compound, space group, case, experiment, method, average volume per atom [Å³/atom]
trigonal Tl₄Ga₄SSe₇, P3m1, -, -, PBE+D3(BJ), 27.2
tetragonal Nb₃RuCN₂, I4mm, -, -, DFT-r2SCAN, 11.8
monoclinic ordered Sn₀.₁₂₅Si₀.₈₇₅C, Cm, at 3 GPa, -, GFN1-xTB (tight binding), 11.3
La3Al, Pm-3m, -, -, DFT-PBEsol, 29.2
manganese(II) aluminate spinel, -, -, -, rigid-ion Morse (force field), 9.8
monoclinic Hf₂TiNiSi₄, Pm, -, -, PET-OMat-S (machine-learned potential), 16.0
rhombohedral Zr₂WSiO₈, R3m, +2.25% strain applied along the [0001] axis, -, DFT-PBEsol, 26.0
tetragonal HfZrCu₂Si₄, P4mm, +2% isotropic strain within the (001) plane, -, DFT-PBE, 15.8
hcp metallic silver, P6₃/mmc, +1.5% isotropic strain within the (0001) plane, unstrained Ag (P63/mmc): volume 17.81 Å³/atom (diffraction), SCC-DFTB (tight binding), 19.5
trigonal In₂BN₃, P3m1, -, -, DFT-r2SCAN, 12.4
beta-antimony sesquioxide, -, -, volume 16.56 Å³/atom (diffraction), PET-OMAD-S+D3(BJ) (machine-learned potential), 15.3
cubic ordered Mg₀.₂₅Zn₀.₇₅O, Pm3̄m, -, -, DFT-PBEsol, 9.6